tetragonal Ga3PAs2 in I4/mmm, on the lattice of In3PAs2 by HSE06 → density of states within about 0.2 eV of the Fermi level 0.447 states/eV per atom
tetragonal Fe4Al3GaGe4 in I4mm by AM05 → volume 14.0 Å³ per atom
orthorhombic Zn4GaSi in Pmmm by HSE06 (remark: doubtful: it includes the strain energy of another functional's geometry) → formation energy 0.18 eV per atom
rhombohedral InAu2Sb in R-3m by PET-OMAD-S (machine-learned potential) → lowest optical phonon at the zone centre (negative if imaginary) 76.25 cm⁻¹
Ti3Pt2Si in P4/mmm by HSE06 → volume 14.8 Å³ per atom
rhombohedral LaInTe2 in R3m by r²SCAN (remark: without LO-TO splitting) → highest zone-center phonon 133 cm⁻¹
orthorhombic TeO3 in Pnnm by optB88-vdW → calculated band gap 0.56 eV; vs measured: TeO3 (R-3c): optical gap 3.1 eV (at an unstated temperature, by diffuse reflectance)
orthorhombic W2RuNi in Pmm2, +2% uniaxial strain along [001] by HSE06 (remark: without LO-TO splitting) → highest zone-center phonon 236 cm⁻¹
rhombohedral FrBe2BO3F2 in R32, +2% biaxial strain in the (0001) plane by HSE06 → calculated smallest direct gap 7.418 eV
tetragonal Cs4TlBr5 in I4 by LDA (remark: doubtful) → electron effective mass 0.74 electron masses
Sr3Ti2GeO9 in P-3m1 by MACE-MPA-0 (machine-learned potential) → lowest optical phonon at the zone centre (negative if imaginary) 102.5 cm⁻¹
hexagonal SrAu3Zn2 in P6/mmm by HISS → density of states within about 0.2 eV of the Fermi level 0.320 states/eV per atom
tetragonal Zr4PtAg in P4/mmm by rev-vdW-DF2 → density of states within about 0.4 eV of the Fermi level 0.667 states/eV per atom
trigonal YLiSe2 in P-3m1 by r²SCAN → electron effective mass 0.57 electron masses
tetragonal NOClF4 in I4cm by rVV10 (remark: without LO-TO splitting) → highest zone-center phonon 2139 cm⁻¹
tetragonal Li3NbO4 in I4/mmm, +0.75% biaxial strain in the (110) plane by r²SCAN → volume 9.0 Å³ per atom; vs measured: unstrained Li3NbO4 (C2/m): volume 9.39 Å³/atom (20 K, diffraction)